Simulation summary

Within HSE06 hybrid DFT, Al4NPAs2 (P-42m, tetragonal) is found to have a calculated bandgap of 0.6 eV.
Zr2VIn3 (R-3m, rhombohedral) was studied in DFT (PBEsol), where its incompressibility equals 112 GPa.
Within r2SCAN+D3(BJ)-ATM+SOC, CsCdYF6 (P312, trigonal) is found to have a volume of 22 Å³/atom.
Within MACE-MPA-0 (machine-learned potential), ZnGa2Te2Se2 (C2, monoclinic) is found to have a Debye temperature ΘD from the average sound velocity of 211.8 K.
Within DFT (PBEsol), GaB2As2Sb (P3m1, trigonal) is found to have a direction-averaged hole mass mh (harmonic mean) of 0.171 m_e, a Hill shear modulus of 69.49 GPa, an E_VRH of 167.8 GPa, a C11 of 191.9 GPa and a C12 of 45.26 GPa.
Within TM, InAg2Bi (Pm, monoclinic) (at 8 gigapascals) is found to have a calculated bandgap of 0.0 eV.
Cu2HgSnSSe3 (Cm, monoclinic) was studied in r2SCAN meta-GGA, where its formation energy per atom equals -0.3 eV/atom.
Sn2PbSi5 (Cm, monoclinic) was studied in r2SCAN meta-GGA, where its volume equals 26 Å³/atom.
Within DFT (PBEsol), IrIn2 (C2/m, monoclinic) (+3% equibiaxial strain in (001)) (remark: doubtful) is found to have an elastic strain energy of 13.12 meV/atom.
AuCNS (R3m, rhombohedral) was studied in RPA@r2SCAN, where its formation energy per atom equals 0.5 eV/atom.
Within r2SCAN+D3(BJ)-ATM, Ca5MgS6 (C2/m) is found to have a calculated bandgap of 2.9 eV.
Within DFT-LDA, ZrRhPdCu (Pmmm, orthorhombic) (remark: doubtful: it includes the strain energy of another functional's geometry) is found to have a formation energy per atom of -0.6 eV/atom.
RbCd2BO3Br2 (R32, rhombohedral) (at the lattice parameters of RbZn2BO3Br2) was studied in DFT (PBEsol), where its frequency of the lowest Γ-point optical mode (negative values denote imaginary frequencies) equals -63.69 cm-1, its mean electronic dielectric constant ε∞ equals 2.922, its direction-averaged n(0) equals 1.709 and its optical birefringence (extraordinary minus ordinary) equals 0.065.
Within DFT-LDA, YAlIn2F8 (P-1, triclinic) is found to have a formation energy per atom of -3.3 eV/atom.
Within HSE06 hybrid DFT, ZnGa2Se4 (P-42m) (remark: without LO-TO splitting) is found to have a highest optical phonon frequency at Γ of 274 cm-1. As measured, ZnGa2Se4 (alloy, I-42m) has a highest zone-centre phonon of 265.3 cm⁻¹ (Raman).
AlIn3N2PAs (P1, triclinic) (uniaxial [001] strain of -1%) was studied in HSE06 hybrid DFT (remark: without LO-TO splitting), where its highest optical phonon frequency at Γ equals 658 cm-1.
Ni2CuAl (I-4m2, tetragonal) was studied in PET-OMat-S (machine-learned potential), where its formation energy per atom equals -0.3 eV/atom. When Ni2CuAl (alloy, Pm-3m) is measured, the formation enthalpy is -0.4032 eV/atom (high-temperature direct reaction calorimetry).
AlIn2P3 (P6_322, hexagonal) was studied in vdW-DF3-opt2, where its formation energy per atom equals 0.0 eV/atom.
Within MACE-MPA-0 (machine-learned potential), HfRhCuAl (F-43m, cubic) is found to have a Hill shear modulus of 32.58 GPa, an E_VRH of 91.29 GPa, a C11 of 169.4 GPa, a C12 of 145.8 GPa, a C44 of 62.41 GPa and a νH of 0.401.
Cd3Zn3O2Te4 (Cm, monoclinic) was studied in MACE-MPA-0 (machine-learned potential), where its volume equals 27 Å³/atom.
Within HSE06 hybrid DFT, AlIr2Sn2 (P-3m1, trigonal) (remark: without LO-TO splitting) is found to have a highest optical phonon frequency at Γ of 290 cm-1.
CdSe (Fm-3m, cubic) (at 0.5 gigapascals) was studied in SCAN, where its volume equals 23 Å³/atom. As measured, CdSe (P63mc) at ambient pressure has a volume of 28.05 Å³/atom (diffraction).
Within DFT (PBEsol), YZrCu2Sn2 (P-6m2, hexagonal) is found to have a frequency of the lowest Γ-point optical mode (negative values denote imaginary frequencies) of 95.76 cm-1.
Sr2ScSbO6 (Fm-3m, cubic) was studied in vdW-DF3-opt1, where its maximum phonon frequency at Γ (simulation cell) equals 809.9 cm-1, its νH equals 0.239, its vL (polycrystal) equals 7.195 km/s, its transverse elastic wave velocity in the polycrystal equals 4.215 km/s and its Debye temperature ΘD from the average sound velocity equals 590.4 K.